## SrCe₂O₄ [#194]
r2SCAN meta-GGA results
volume: 16.3 Å3/atom

## RbZr2OTe2 [Amm2]
r²SCAN+rVV10 results
volume: 28.2 Å3/atom

## Sr2ZnO3 [Immm]
r²SCAN+U results
volume: 14.9 Å3/atom

## Li₄GaAl₃O₈ [#166]
r2SCAN meta-GGA results
volume: 8.1 Å3/atom

## Li₂Ca₂Sn₂Te₅ [#164]
r2SCAN meta-GGA results
volume: 30.2 Å3/atom

## Mg₂FeRu₃Os₂Si₈ [#2]
r²SCAN+rVV10 results
volume: 13.7 Å3/atom

## Cs2RbGaO3 [C2/m]
r2SCAN meta-GGA results
volume: 22.4 Å3/atom

## AgHf₃Ti₆S₁₈ [#164]
r2SCAN meta-GGA results
volume: 21.4 Å3/atom

## Ba₆Au₂Sc₂HfO₁₀ [#139]
r2SCAN meta-GGA results
volume: 19.2 Å3/atom

## NiZnSb [#62]
r2SCAN meta-GGA results
volume: 17.0 Å3/atom

## Co16Si7BP8 [P1]
r2SCAN meta-GGA results
volume: 11.1 Å3/atom

## Fe₄AlSi₃ [#229]
r2SCAN meta-GGA results
volume: 10.4 Å3/atom

## ScCoSi [#129]
r2SCAN meta-GGA results
volume: 15.0 Å3/atom

## BaSr8CaBe4Ti2N12 [P4/nmm]
r2SCAN meta-GGA results
volume: 16.6 Å3/atom

## In₂O₃ (indium oxide) [#164], no spin
r²SCAN+rVV10 results
volume: 13.9 Å3/atom
measured: In2O3 (R-3c): volume = 12.61 Å³/atom (diffraction)

## NbPtAl [Imma]
r2SCAN meta-GGA results
volume: 15.7 Å3/atom

## Rb₂Ti₂O₅ (rubidium dititanate) [#129]
r2SCAN meta-GGA results
volume: 16.4 Å3/atom

## Rb₄InHf₂SnTaO₁₂ [#156]
r2SCAN meta-GGA results
volume: 14.3 Å3/atom

## Ni₁₀Cu₂Zn₄N₃ [#139]
r2SCAN meta-GGA results
volume: 10.6 Å3/atom

## CsInS2 [I4/mcm]
r²SCAN+rVV10 results
volume: 29.6 Å3/atom

## Pt₂CuGa [#63], no spin
r2SCAN meta-GGA results
volume: 13.9 Å3/atom

## Ag₁₅In₈Ga₈MoTe₁₆Se₁₆ [#3]
r²SCAN+rVV10 results
volume: 28.8 Å3/atom

## Be2GeSiN4 [I-42m]
r2SCAN meta-GGA results
volume: 8.7 Å3/atom

## Cu₂Co₂Te₅Se [#59]
r2SCAN meta-GGA results
volume: 22.4 Å3/atom